Calculations on VGe2 in I4/mmm (+5.4% shear strain between [001] and [110]) with r2SCAN yield a theoretical band gap of 0.0 eV.

With HSE06, we obtain for Ta8Hg in I4/mmm a theoretical band gap of 0.0 eV.

Calculations on Sc3AlN4 in I4/mmm (biaxially strained by +0.5% in the (001) plane) with vdW-DF-cx yield a theoretical band gap of 0.3 eV.

With HISS, we obtain for AgMn2TlTe4 in I-42m a theoretical band gap of 1.7 eV.

Calculations on hexagonal delafossite YCuO2 with evGW0@r2SCAN yield a theoretical band gap of 3.9 eV. As measured, YCuO2 (phase not stated) has an optical gap of 3.5 eV.

With HISS, we obtain for aluminum diboride in P6/mmm (+1% [0001] uniaxial strain) a theoretical band gap of 0.0 eV.

With LDA, we obtain for CaZr2Pt2 in I4/mmm a theoretical band gap of 0.0 eV.

With BEEF-vdW, we obtain for NbMo in Amm2 a theoretical band gap of 0.0 eV.

Calculations on K2ThSnSeS3 in Pm with DD-r2SCANH+SOC yield a theoretical band gap of 2.5 eV.

Calculations on beta-TaNO in P21/c with CAM-B3LYP yield a theoretical band gap of 6.1 eV. In the lab, TaNO (P21/c) shows an optical gap of 2.4 eV (at an unstated temperature, by diffuse reflectance).

Calculations on Y2GaAlN4 in P3m1 with r2SCAN yield a theoretical band gap of 1.8 eV.

With AM05, we obtain for Ra2SrBr6 in P-62m (on the lattice of Ba2SrBr6) a theoretical band gap of 3.7 eV.

With HSE12s, we obtain for MgPb2I6 in C2/m (+1.5% [010] uniaxial strain) a theoretical band gap of 3.1 eV.

With HISS, we obtain for HfZr2Ga3Al6 in Fmmm a theoretical band gap of 0.0 eV.

Calculations on BaLaZn4 in P6/mmm with HSE12 yield a theoretical band gap of 0.0 eV.

Calculations on Be2SeTe in I-42d with PBEsol+D3(BJ) yield a theoretical band gap of 3.6 eV.

Calculations on MgFePt2 in P4/mmm (+1% biaxial strain in the (001) plane, other dimensions held) with HSE06 yield a theoretical band gap of 0.0 eV.

With OFR2, we obtain for BaSrPtI in P2_1/m a theoretical band gap of 0.0 eV.

With HSE06, we obtain for PdPtSi in F-43m a theoretical band gap of 0.0 eV.

With r2SCAN, we obtain for HfWCu4 in F-43m a theoretical band gap of 0.0 eV.

Calculations on NbRhNi4 in F-43m with HISS yield a theoretical band gap of 0.0 eV.

Calculations on Bi2O2ClBr in P4mm with r2SCAN yield a theoretical band gap of 2.7 eV.

With HSE06, we obtain for wurtzite magnesium telluride a theoretical band gap of 3.3 eV. Experiment gives MgTe (P63mc) a band gap of 3.49 eV (β, wurtzite, direct).

With PBEsol+SOC, we obtain for TiVBr6 in P-31m (remark: doubtful: the gap is so narrow that the bands may be crossed or inverted) a theoretical band gap of 0.1 eV.

With LAK, we obtain for ZrRh5 in P2/m a theoretical band gap of 0.0 eV.

With PBEsol, we obtain for Rb3TeH in Pm-3m a theoretical band gap of 2.6 eV.

With r2SCAN, we obtain for RbGaGe in P6_3/mmc (constrained to the KGaGe lattice) a theoretical band gap of 0.3 eV.

With HSE06, we obtain for MgZnSSe in Cc a theoretical band gap of 3.4 eV.

With HSE06, we obtain for YAuInAl4 in P4/mmm a theoretical band gap of 0.0 eV.

Calculations on BaHfN2 in P4/nmm with PBEsol yield a theoretical band gap of 1.1 eV. Experimentally, it has a band gap of 2.17 eV (polycrystal, optical absorption edge).

Calculations on NiWO4 in P2/c (+1.5% biaxial strain in the (010) plane, other dimensions held) with HSE06 (remark: not the ground state) yield a theoretical band gap of 3.7 eV. In the lab, NiWO4 (P2/c) shows an optical gap of 3.0 eV (from a Tauc plot that assumes an indirect gap, at room temperature, by optical absorption, on a platelet of compacted powder).

Calculations on c-zirconium(IV) nitride in I-43d ((110) plane strained biaxially by +1%, remaining dimensions unchanged) with HSE06 yield a theoretical band gap of 1.5 eV. Measurements on unstrained Zr3N4 (cubic Th3P4 type, I-43d) find a band gap of 1.6 eV (direct; spectroscopy combined with theory, soft X-ray spectroscopy).